ReMo₃S₈ (P6̄m2) by PBE+D3(BJ) => lattice parameter a 3.145 Å, cell parameter along the c axis 24.00 Å, density 5.901 g/cm3, nearest-neighbor distance averaged over all atoms 2.398 Å
Ca₃PBi (Pmm2) by DFT (PBEsol) => lattice parameter a 4.355 Å, lattice parameter b 5.410 Å, cell parameter along the c axis 7.107 Å, density 3.572 g/cm3, nearest-neighbor distance averaged over all atoms 2.882 Å
Al₂GaInN₄ (P3m1) by DFT (PBE) => lattice parameter a 3.251 Å, cell parameter along the c axis 10.66 Å, density 5.010 g/cm3, nearest-neighbor distance averaged over all atoms 1.942 Å
manganese aluminium boride MAB phase by DFT (PBE) => lattice parameter a 2.889 Å, lattice parameter b 11.09 Å, cell parameter along the c axis 2.833 Å, density 5.799 g/cm3, nearest-neighbor distance averaged over all atoms 2.006 Å [experimental value: a = 2.922, b = 11.072, c = 2.897 Å (powder XRD, on the paper's own axes)]
Ge₅Si₉ (R3m) by DFT (PBEsol) => lattice parameter a 3.894 Å, cell parameter along the c axis 66.75 Å, density 3.500 g/cm3, nearest-neighbor distance averaged over all atoms 2.373 Å
SbIn₃O₆ (R3) by DFT (PBEsol) => lattice parameter a 5.628 Å, cell parameter along the c axis 14.57 Å, density 7.008 g/cm3, nearest-neighbor distance averaged over all atoms 2.157 Å
MoZrTe₄ (P2/m) by rVV10 => lattice parameter a 6.566 Å, lattice parameter b 3.799 Å, cell parameter along the c axis 6.810 Å, density 6.820 g/cm3, nearest-neighbor distance averaged over all atoms 2.831 Å, lattice angle β of the conventional cell 90.40 °
potassium chloropalladite (K₂PdCl₄) (P4/mmm) by DFT (r2SCAN) => lattice parameter a 7.078 Å, cell parameter along the c axis 4.084 Å, density 2.649 g/cm3, nearest-neighbor distance averaged over all atoms 2.581 Å [experimental value: a = 7.04, c = 4.1 Å (tetragonal), density = 2.67 g/cm³ (flotation)]